According to MACE-MPA-0 (machine-learned potential), NbP2Ti in Imm2, No. 44 has a lowest optical phonon at the zone centre (negative if imaginary) of 155.2 cm⁻¹.

According to DFT-LDA, BaMn2Sb2 in I4/mmm (remark: not the ground state) has a density of states within about 0.2 eV of the Fermi level of 1.077 states/eV per atom, a spin polarisation near the Fermi level of -25.67 % and a largest spin moment on one atom of 3.115 μB. As measured, it has an ordered moment of 3.83 μB (tetragonal ThCr2Si2-type, single crystal, for Mn, 6 K, single-crystal neutron diffraction).

According to PBE+D3, BaI2OSr in Ima2, No. 46 (remark: doubtful) has a hole mass (harmonic mean over directions) of 1.216 m_e.

At the PET-OMAD-S (machine-learned potential) level, the (001) MnP-type PdSi surface (film thickness 12.2 Å) shows a surface energy of 1.68 J/m2.